HSE06 hybrid DFT run on MgO, (001) film, about 10 Å thick, with Cu for the outermost Mg finished: theoretical VBM–CBM gap = 0.00 eV
DFT (PBE) run on (100)-oriented tetragonal Hg2MgSeTe2 surface [I-4m2, tetragonal], 4.6 Å film finished: average distance from each atom to its closest neighbor = 2.704 angstrom, slab thickness between the outermost nuclei = 3.247 angstrom, min. internuclear distance = 2.627 angstrom
DFT (PBE) run on orthorhombic TiWO5 (titanium tungsten oxide) [Pmn2_1, orthorhombic], (100) facet, 5.7 Å film finished: average distance from each atom to its closest neighbor = 1.782 angstrom, slab thickness between the outermost nuclei = 5.824 angstrom, min. internuclear distance = 1.695 angstrom
HSE06 hybrid DFT run on ScCu2InO4 [C2/m], (010) surface, 8.1 Å film finished: ionization potential = 4.95 eV
DFT (PBEsol) run on WP2 [Cmc21], (010) surface, 16.7 Å film finished: electronic DOS in a window of about ±0.2 eV centered on the Fermi energy = 0.324 states/eV per atom
CHGNet 0.3.0 (machine-learned potential) run on Li2CuO2 [Immm], (010) surface, 7.2 Å film finished: surface energy σ = 0.50 J m-2
PET-OMAD-S (machine-learned potential) run on tetragonal ordered W0.5Mo0.5GeSi [P4mm, tetragonal], neutral V_Mo, 24-atom cell, from the pure elements finished: defect formation energy = 3.40 eV
DFT (PBE) run on trigonal Nb3Cl8 (niobium chloride) [P-3m1, trigonal], neutral V_Cl (site 4 of 4), 44-atom cell, Cl-rich (remark: doubtful: it includes the strain energy of another functional's geometry) finished: defect formation energy = 3.75 eV
PET-MAD-S 1.6 (machine-learned potential) run on Pt2GeSi [Pmma] finished: bulk modulus = 155 GPa
DFT-LDA run on GeSi2C2Sn [Cm], neutral Ge vacancy, 36-atom cell, from the pure elements finished: defect formation energy = 1.16 eV
DFT (PBEsol) run on monoclinic TiGe3Si2N8 [Pm, monoclinic], S_N (site 2 of 8), 1 in 24 finished: substitution energy E_sub = 2.46 eV
PET-OMat-S (machine-learned potential) run on GaAl4As3Sb2 [R3m] finished: formation energy from the elements = -0.28 eV atom⁻¹
optB88-vdW run on hexagonal GaVC2 (gallium vanadium carbide) [P6_3mc, hexagonal], (10-10) facet, 8.6 Å film finished: ionization potential = 4.02 eV
DFT-LDA run on tetragonal LiAlO2 (lithium aluminum oxide) [P4_12_12, tetragonal], (001) facet, 4.7 Å film finished: ionization potential = 6.41 eV
DFT (PBEsol) run on strontiofluorite (SrF2), (110) facet, 4.1 Å film finished: average distance from each atom to its closest neighbor = 2.353 angstrom, slab thickness between the outermost nuclei = 2.068 angstrom, min. internuclear distance = 2.353 angstrom
MACE-MPA-0 (machine-learned potential) run on eta2-AlCu, Au_Cu (site 3 of 3), 1 in 15 finished: substitution energy E_sub = -0.07 eV
vdW-DF2 run on 2H-WS2 [P63/mmc], sheet, 2 layers finished: electron affinity = 4.62 eV [measured: WS2 (R3m): electron affinity = 3.62 eV (film, 1 layer, inverse photoemission with UPS)]
DFT (PBE) run on antiperovskite Ca3SnO [Pm-3m, cubic] finished: V/N = 23.0 Å3/atom [measured: volume = 22.59 Å³/atom (diffraction)]
DFT (PBEsol) run on Al5InN6 [P2/m], neutral Al vacancy (site 2 of 3), 24-atom cell finished: average nearest-neighbor outward relaxation at the defect site = 0.136 angstrom, maximum atomic displacement in the host lattice = 0.212 angstrom
DFT (PBEsol) run on trigonal SrZn2Sb2 (strontium zinc antimonide) [P-3m1, trigonal], neutral Sr_Zn, 30-atom cell finished: average nearest-neighbor outward relaxation at the defect site = 0.280 angstrom, maximum atomic displacement in the host lattice = 0.283 angstrom
rSCAN run on SnPbSi2Ge4 [I-4] (remark: doubtful: it includes the strain energy of another functional's geometry) finished: formation energy from the elements = 0.10 eV atom⁻¹
rev-vdW-DF2 run on SnGeS2Se2 [Pm], sheet, 1 layer (remark: doubtful) finished: ionization potential = 6.30 eV
r2SCAN meta-GGA run on rhombohedral ScGa2AlO6 (scandium gallium aluminum oxide) [R3, rhombohedral] finished: V/N = 9.8 Å3/atom
r²SCAN+rVV10 run on monoclinic ordered W0.25Mo0.75O3 [Pm, monoclinic], N_O (site 10 of 12), 8.33% N finished: total magnetization of the cell = 1 μ_B, maximum site-projected spin moment = 0.659 μ_B